[r2SCAN] C2 Nb2 V1 (space group R-3m): shear modulus = 143 GPa, Young's modulus = 360 GPa
[r2SCAN] Hf5Ge2Sb2 (space group Cmce): shear modulus = 48 GPa, Young's modulus = 128 GPa
[r2SCAN] NiRhBe2 (space group Fm-3m): shear modulus = 121 GPa, Young's modulus = 306 GPa
[r2SCAN] lithium niobate-type MgTiO3: shear modulus = 90 GPa, Young's modulus = 230 GPa
[r²SCAN+rVV10] Ge2 Sc5 Te2 (space group Cmce): shear modulus = 47 GPa, Young's modulus = 116 GPa
[r²SCAN+rVV10] In4SbSe3 (space group I4/mmm): shear modulus = 27 GPa, Young's modulus = 70 GPa
[r2SCAN] Ge1 In1 Se1 (space group R-3m): shear modulus = 16 GPa, Young's modulus = 39 GPa
[r2SCAN] Sc5MoN6 (space group P-1): shear modulus = 172 GPa, Young's modulus = 410 GPa
[r2SCAN] K2SrP4O12 (space group I-4): shear modulus = 24 GPa, Young's modulus = 55 GPa
[r2SCAN] As1 Ge1 Mo1 (space group C2/m): shear modulus = 103 GPa
[r2SCAN] B4 Ni1 Sc1 (space group Pbam): shear modulus = 156 GPa, Young's modulus = 378 GPa
[r²SCAN+rVV10] Bi1 Mg1 Zr1 (space group P4/nmm): shear modulus = 23 GPa, Young's modulus = 64 GPa
[r2SCAN] CaMg2As2 (space group P-3m1): shear modulus = 41 GPa, Young's modulus = 98 GPa
[r2SCAN] Mn1 O20 Ru4 Sr10 (space group I4/m): shear modulus = 68 GPa, Young's modulus = 175 GPa
[r²SCAN+rVV10] N3 P1 Zn2 (space group Cmc2_1): shear modulus = 104 GPa, Young's modulus = 266 GPa
[r2SCAN] As4 Cd2 Ge1 Si1 (space group I-4): shear modulus = 33 GPa, Young's modulus = 84 GPa
[PBEsol] Ta4 W1 (space group I4/m): shear modulus = 77 GPa, Young's modulus = 207 GPa [measured: Ta0.8W0.2 (alloy, Im-3m): Young's modulus = 269 GPa (polycrystal, powder metallurgy, read from smoothed curve)]
[r²SCAN+rVV10] 1T-HfSe2 (space group P-3m1): shear modulus = 25 GPa, Young's modulus = 61 GPa
[r2SCAN] K1 P3 Rb1 (space group Fmmm): shear modulus = 10 GPa, Young's modulus = 24 GPa
[r2SCAN] In4Se3 (space group Pnnm): shear modulus = 16 GPa, Young's modulus = 41 GPa [measured: Young's modulus = 47 GPa (ultrasonic pulse-echo)]
[r2SCAN] Cu1 Ni1 Zr4 (space group I422): shear modulus = 16 GPa, Young's modulus = 47 GPa
[r2SCAN] Ga2 Mg1 Sc2 (space group P4/mbm): shear modulus = 50 GPa, Young's modulus = 122 GPa
[r²SCAN+rVV10] Se8 Sn4 Tl1 (space group R-3m): shear modulus = 13 GPa, Young's modulus = 32 GPa
[r2SCAN] pyrite-type CdS2: shear modulus = 26 GPa, Young's modulus = 70 GPa